Computed values

Within DFT (r2SCAN), Cu2 Sn1 Zr1 (P6$_3$/mmc, No. 194) (-1.2% (0001) biaxial strain) is found to have a length of lattice vector a of 4.245 Å, a lattice constant c of 8.527 Å, a density ρ of 8.412 g cm⁻³, a mean distance to the closest neighbouring atom of 2.587 Å, a smallest first-neighbour distance of copper of 2.497 Å and a first-shell Cu bond distance (max.) of 3.021 Å.

Within DFT (r2SCAN), Ir3Si (I4/mcm) (+3% biaxial strain in the (001) plane) is found to have a length of lattice vector a of 5.412 Å, a lattice constant c of 7.779 Å, a density ρ of 17.63 g cm⁻³, a mean distance to the closest neighbouring atom of 2.473 Å, a smallest first-neighbour distance of silicon of 2.395 Å and a first-shell Si bond distance (max.) of 2.706 Å. Measurements on unstrained Ir3Si (I4/mcm) find a density of 18.511 g/cm³ (X-ray). Measurements on unstrained Ir3Si (U3Si type, I4/mcm) find a = 5.22, c = 7.95 Å.

triiron boride (Fe$_3$B) (Pnma, No. 62) (+1% (010) biaxial strain) was studied in DFT (PBEsol), where its length of lattice vector a equals 5.297 Å, its lattice parameter b equals 6.471 Å, its lattice constant c equals 4.363 Å, its density ρ equals 7.921 g cm⁻³, its mean distance to the closest neighbouring atom equals 2.054 Å and its smallest first-neighbour distance of iron equals 2.038 Å. As measured, Fe3B (Pnma) has a = 5.43, b = 6.66, c = 4.45 Å (polycrystal, X-ray and electron diffraction, on the paper's own axes). As measured, unstrained Fe3B (tetragonal, I-4) has a density of 7.3 g/cm³.

Co7 In1 (Fm$\bar{3}$m, No. 225) (7.5 GPa) was studied in DFT (PBEsol), where its length of lattice vector a equals 7.079 Å, its density ρ equals 9.876 g cm⁻³, its mean distance to the closest neighbouring atom equals 2.503 Å, its smallest first-neighbour distance of indium equals 2.503 Å, its first-shell In bond distance (max.) equals 2.503 Å and its volume strain ε$_V$ equals -3.442 %.